MgMn(CN2)2 (R-3m), temperature: 300 / Boltzmann equation in r2SCAN (remark: without scattering by spins) / avg. lattice thermal conductivity (LTC) at 300 K with the r2SCAN meta-GGA: 10.9 W/m-K / minimum over directions of the lattice thermal conductivity κl at 300 K from r2SCAN Boltzmann transport: 10.59 W/m-K / κL,max/κL,min at 300 K (r2SCAN, BTE): 1.08
KTaO3 (Pm-3m), temperature: 300 / Boltzmann equation in r2SCAN / avg. lattice thermal conductivity (LTC) at 300 K with the r2SCAN meta-GGA: 10.51 W/m-K / minimum over directions of the lattice thermal conductivity κl at 300 K from r2SCAN Boltzmann transport: 10.51 W/m-K / κL,max/κL,min at 300 K (r2SCAN, BTE): 1.00 / average frequency-normalised phonon broadening at 300 K at the r2SCAN level: 2.3 % / off-diagonal share of the lattice thermal conductivity at 300 K from r2SCAN Boltzmann transport: 6.15 % [lab value: thermal conductivity 13.1 W/(m K) (300 K)]
LaCu2BS4 (P3121), temperature: 300 / Boltzmann equation in r2SCAN / avg. lattice thermal conductivity (LTC) at 300 K with the r2SCAN meta-GGA: 3.58 W/m-K / minimum over directions of the lattice thermal conductivity κl at 300 K from r2SCAN Boltzmann transport: 3.30 W/m-K / κL,max/κL,min at 300 K (r2SCAN, BTE): 1.13 / average frequency-normalised phonon broadening at 300 K at the r2SCAN level: 2.7 % / off-diagonal share of the lattice thermal conductivity at 300 K from r2SCAN Boltzmann transport: 6.62 %
Pt4PdS5 (P42/mmc), temperature: 300 / Boltzmann equation in r2SCAN / avg. lattice thermal conductivity (LTC) at 300 K with the r2SCAN meta-GGA: 44.5 W/m-K / minimum over directions of the lattice thermal conductivity κl at 300 K from r2SCAN Boltzmann transport: 27.44 W/m-K / κL,max/κL,min at 300 K (r2SCAN, BTE): 1.93 / ⟨Γ/ω⟩ (phonon BTE, r2SCAN, 300 K): 0.20 % / off-diagonal share of the lattice thermal conductivity at 300 K from r2SCAN Boltzmann transport: 1.00 %
Mg3K6As4S16 (I-43d), temperature: 300 / Boltzmann equation in r2SCAN / avg. lattice thermal conductivity (LTC) at 300 K with the r2SCAN meta-GGA: 0.89 W/m-K / minimum over directions of the lattice thermal conductivity κl at 300 K from r2SCAN Boltzmann transport: 0.89 W/m-K / κL,max/κL,min at 300 K (r2SCAN, BTE): 1.00 / ⟨Γ/ω⟩ (phonon BTE, r2SCAN, 300 K): 3.56 % / off-diagonal share of the lattice thermal conductivity at 300 K from r2SCAN Boltzmann transport: 31.43 %
PdAs2 (C2/c), temperature: 300 / Boltzmann equation in r2SCAN / avg. lattice thermal conductivity (LTC) at 300 K with the r2SCAN meta-GGA: 21.6 W/m-K / minimum over directions of the lattice thermal conductivity κl at 300 K from r2SCAN Boltzmann transport: 11.24 W/m-K / κL,max/κL,min at 300 K (r2SCAN, BTE): 2.54 / ⟨Γ/ω⟩ (phonon BTE, r2SCAN, 300 K): 0.40 % / off-diagonal share of the lattice thermal conductivity at 300 K from r2SCAN Boltzmann transport: 0.00 %
GaAl2As3 (Imm2), temperature: 300 / Boltzmann equation in r2SCAN / avg. lattice thermal conductivity (LTC) at 300 K with the r2SCAN meta-GGA: 45.1 W/m-K / minimum over directions of the lattice thermal conductivity κl at 300 K from r2SCAN Boltzmann transport: 42.87 W/m-K / κL,max/κL,min at 300 K (r2SCAN, BTE): 1.14 / ⟨Γ/ω⟩ (phonon BTE, r2SCAN, 300 K): 0.33 % / off-diagonal share of the lattice thermal conductivity at 300 K from r2SCAN Boltzmann transport: 0.26 %
Mg2CaAsP (P3m1), temperature: 300 / Boltzmann equation in r2SCAN / avg. lattice thermal conductivity (LTC) at 300 K with the r2SCAN meta-GGA: 5.9 W/m-K / minimum over directions of the lattice thermal conductivity κl at 300 K from r2SCAN Boltzmann transport: 4.70 W/m-K / κL,max/κL,min at 300 K (r2SCAN, BTE): 1.40 / ⟨Γ/ω⟩ (phonon BTE, r2SCAN, 300 K): 1.07 % / off-diagonal share of the lattice thermal conductivity at 300 K from r2SCAN Boltzmann transport: 1.24 %
BeZn3Te4 (P-43m), temperature: 300 / Boltzmann equation in r2SCAN / avg. lattice thermal conductivity (LTC) at 300 K with the r2SCAN meta-GGA: 15.6 W/m-K / minimum over directions of the lattice thermal conductivity κl at 300 K from r2SCAN Boltzmann transport: 15.64 W/m-K / κL,max/κL,min at 300 K (r2SCAN, BTE): 1.00 / ⟨Γ/ω⟩ (phonon BTE, r2SCAN, 300 K): 0.65 % / off-diagonal share of the lattice thermal conductivity at 300 K from r2SCAN Boltzmann transport: 1.09 %
GaLuO3 (P63cm), temperature: 300 / Boltzmann equation in r2SCAN / avg. lattice thermal conductivity (LTC) at 300 K with the r2SCAN meta-GGA: 15.2 W/m-K / minimum over directions of the lattice thermal conductivity κl at 300 K from r2SCAN Boltzmann transport: 14.41 W/m-K / κL,max/κL,min at 300 K (r2SCAN, BTE): 1.17 / ⟨Γ/ω⟩ (phonon BTE, r2SCAN, 300 K): 1.84 % / off-diagonal share of the lattice thermal conductivity at 300 K from r2SCAN Boltzmann transport: 4.00 %
YOF (P21/m), temperature: 300 / Boltzmann equation in r2SCAN / avg. lattice thermal conductivity (LTC) at 300 K with the r2SCAN meta-GGA: 11.2 W/m-K / minimum over directions of the lattice thermal conductivity κl at 300 K from r2SCAN Boltzmann transport: 8.71 W/m-K / κL,max/κL,min at 300 K (r2SCAN, BTE): 1.52 / ⟨Γ/ω⟩ (phonon BTE, r2SCAN, 300 K): 2.00 % / off-diagonal share of the lattice thermal conductivity at 300 K from r2SCAN Boltzmann transport: 2.00 %
Be5O4F2 (Amm2), temperature: 300 / Boltzmann equation in r2SCAN / avg. lattice thermal conductivity (LTC) at 300 K with the r2SCAN meta-GGA: 40.0 W/m-K / minimum over directions of the lattice thermal conductivity κl at 300 K from r2SCAN Boltzmann transport: 26.17 W/m-K / κL,max/κL,min at 300 K (r2SCAN, BTE): 2.31 / ⟨Γ/ω⟩ (phonon BTE, r2SCAN, 300 K): 0.87 % / off-diagonal share of the lattice thermal conductivity at 300 K from r2SCAN Boltzmann transport: 0.97 %